crystal & space group & case & functional & remark & result & measured \\
\hline
trigonal tellurium & - & substitutional Bi, 1 in every 27 substituted & PBE+D3(BJ) & doubtful: the k-mesh, or the interpolation on it, may be too coarse & lattice parameter a 4.407 Å; c lattice constant 5.783 Å; relative change in mean atomic volume -0.313 % & - \\
orthorhombic WSiGe & Pmmn, orthorhombic & Zr substituting for W (next to 4 Ge and 6 Si), Zr doping level: 12.5% & DFT (r2SCAN) & - & lattice parameter a 3.291 Å; b-axis length 8.079 Å; c lattice constant 6.584 Å; average bond length at the dopant site (10 nearest neighbors) 2.717 Å; relative change in mean atomic volume 2.406 % & - \\
Na2AlInSi4O12 & C2 & - & DFT (PBE) & - & lattice parameter a 9.807 Å; b-axis length 8.943 Å; c lattice constant 5.390 Å & - \\
trigonal GaAlP2 & P3m1, trigonal & - & DFT (PBEsol) & - & lattice parameter a 3.847 Å; c lattice constant 6.334 Å & - \\
monoclinic SnGeSiN4 & P21/m, monoclinic & - & DFT (r2SCAN) & - & lattice parameter a 8.094 Å; b-axis length 3.119 Å; c lattice constant 8.196 Å; β (conventional cell) 118.7 deg & - \\
rhombohedral Cd5S3Se2 & R3m, rhombohedral & - & DFT (r2SCAN) & - & lattice parameter a 4.226 Å; c lattice constant 51.84 Å & - \\
cubic AlIn3N4 & P-43m, cubic & - & DFT (PBEsol) & - & lattice parameter a 4.828 Å; theoretical density 6.306 g/cc; avg. NN distance rNN 2.007 Å; average distance between In and its 4 nearest neighbours 2.154 Å & - \\
tetragonal Al2SbAs & P-4m2, tetragonal & Hg substituting for Al, Hg doping level: 12.5% & DFT (PBEsol) & - & lattice parameter a 4.191 Å; c lattice constant 6.020 Å; average bond length at the dopant site (4 nearest neighbors) 2.678 Å; relative change in mean atomic volume 1.633 % & - \\
rhombohedral Hf2CO & R-3m, rhombohedral & - & DFT (PBEsol) & - & lattice parameter a 3.223 Å; c lattice constant 15.85 Å & - \\
monoclinic Hf3ZrS8 & P2/m, monoclinic & - & PBE+D3(BJ) & - & lattice parameter a 8.494 Å; b-axis length 3.613 Å; c lattice constant 8.498 Å; theoretical density 5.643 g/cc; avg. NN distance rNN 2.541 Å; β (conventional cell) 94.85 deg & - \\
trigonal Ti3Al3Si2C4 & P3m1, trigonal & - & DFT (PBEsol) & - & lattice parameter a 3.042 Å; c lattice constant 17.63 Å & - \\
In3Ga3P4As2 & P3m1 & - & DFT (PBE) & - & lattice parameter a 4.094 Å; c lattice constant 20.33 Å & - \\
HfZrO4 & P21/m & - & DFT (PBE) & - & lattice parameter a 6.376 Å; b-axis length 3.606 Å; c lattice constant 6.380 Å; theoretical density 8.103 g/cc; avg. NN distance rNN 2.066 Å; β (conventional cell) 111.2 deg & - \\
Si5Ge7N16 & P1 & C substituting for N (site 10 of 16), 1 in 16 & DFT (PBE) & - & lattice parameter a 5.889 Å; b-axis length 8.131 Å; c lattice constant 8.125 Å; average bond length at the dopant site (3 nearest neighbors) 1.878 Å; relative change in mean atomic volume 1.219 % & - \\
Mo3WS5Se3 & P3m1 & - & PBE+D3(BJ) & - & lattice parameter a 3.195 Å; c lattice constant 24.62 Å & - \\
SnSi4C5 & Cm & - & DFT (LDA) & - & lattice parameter a 5.477 Å; b-axis length 3.163 Å; c lattice constant 13.11 Å; theoretical density 4.299 g/cc; avg. NN distance rNN 1.890 Å; average distance between Sn and its 4 nearest neighbours 2.076 Å & - \\
orthorhombic Ru2RhPt & Pmm2, orthorhombic & Au substituting for Ru (next to 2 Pt, 4 Rh and 6 Ru), Au doping level: 25% & DFT (PBEsol) & - & lattice parameter a 2.733 Å; b-axis length 4.425 Å; c lattice constant 4.709 Å; average bond length at the dopant site (12 nearest neighbors) 2.734 Å; relative change in mean atomic volume 3.246 % & - \\
sylvite (potassium chloride) & - & S substituting for Cl, 1 in every 16 substituted & DFT (PBE) & - & lattice parameter a 6.392 Å; average bond length at the dopant site (6 nearest neighbors) 3.237 Å; relative change in mean atomic volume 0.498 % & - \\
tetragonal Hf2CuZnSi4 & P-4m2, tetragonal & - & DFT (PBEsol) & - & lattice parameter a 3.667 Å; c lattice constant 8.924 Å & - \\
hexagonal close-packed zinc & - & - & DFT (PBEsol) & - & lattice parameter a 2.586 Å; c lattice constant 4.910 Å; theoretical density 7.636 g/cc; avg. NN distance rNN 2.586 Å; shortest interatomic distance 2.586 Å & a = 2.66, c = 4.937 Å (hcp), density = 7.14 g/cm³ (distorted hcp, 298 K) \\
cerium monosulfide & - & slab cut parallel to the (110) plane, ~10 Å thick & DFT (PBE) & - & lattice parameter a 4.022 Å; b-axis length 5.687 Å; avg. NN distance rNN 2.802 Å; height difference Δz between the highest and lowest atoms 8.160 Å & - \\
rhombohedral GaAl3PAs3 & R3m, rhombohedral & In substituting for Ga, 1 in every 4 substituted & DFT (PBE) & - & lattice parameter a 4.037 Å; c lattice constant 39.47 Å; average bond length at the dopant site (4 nearest neighbors) 2.578 Å; relative change in mean atomic volume 1.414 % & - \\
GeSb2Te4 & - & sheet & DFT (PBEsol) & - & lattice parameter a 4.215 Å; height difference Δz between the highest and lowest atoms 10.75 Å & - \\
orthorhombic PtCu5 & Cmmm, orthorhombic & - & DFT (r2SCAN) & - & lattice parameter a 3.692 Å; b-axis length 10.79 Å; c lattice constant 3.675 Å & - \\
W4MoN5 & P-6m2 & - & DFT (PBE) & - & lattice parameter a 2.871 Å; c lattice constant 14.50 Å & - \\
tetragonal ScBSe3 & I-4m2, tetragonal & Co substituting for B, at a (001) biaxial strain of -1.5% (ordered structure's axes), site fraction 1/5 & DFT (PBE) & - & lattice parameter a 3.570 Å; c lattice constant 16.04 Å; average bond length at the dopant site (4 nearest neighbors) 2.361 Å; relative change in mean atomic volume 1.054 % & - \\
tetragonal Hf2PtNiGe2 & P-4m2, tetragonal & Cu substituting for Ni, 1 in every 4 substituted & DFT (PBE) & - & lattice parameter a 4.254 Å; c lattice constant 6.117 Å; average bond length at the dopant site (8 nearest neighbors) 2.606 Å; relative change in mean atomic volume 0.469 % & - \\
Si2CGe & R3m & Al substituting for Si (3-fold site), 1 in 14 & DFT (PBEsol) & - & lattice parameter a 3.407 Å; c lattice constant 17.93 Å; average bond length at the dopant site (3 nearest neighbors) 2.146 Å; relative change in mean atomic volume 2.461 % & - \\
monoclinic Ge2N2O & Cm, monoclinic & - & DFT (PBEsol) & - & lattice parameter a 5.794 Å; b-axis length 9.374 Å; c lattice constant 5.143 Å & - \\
novgorodovaite (CaCH2O3Cl) & - & - & DFT (r2SCAN) & - & lattice parameter a 9.806 Å; b-axis length 7.328 Å; c lattice constant 6.934 Å & b = 7.38 Å (single crystal, 297 K, single-crystal X-ray diffraction, on the paper's own axes) \\
rhombohedral Mg2GeSiO6 & R3, rhombohedral & Al substituting for Si, 1 in every 4 substituted & DFT (PBE) & - & lattice parameter a 4.924 Å; c lattice constant 13.83 Å; average bond length at the dopant site (6 nearest neighbors) 1.926 Å; relative change in mean atomic volume 1.191 % & - \\
Ti3Ni4 & R-3 & - & DFT (PBE) & - & lattice parameter a 11.26 Å; c lattice constant 5.049 Å & a = 11.177, c = 5.058 Å (293 K, diffraction) \\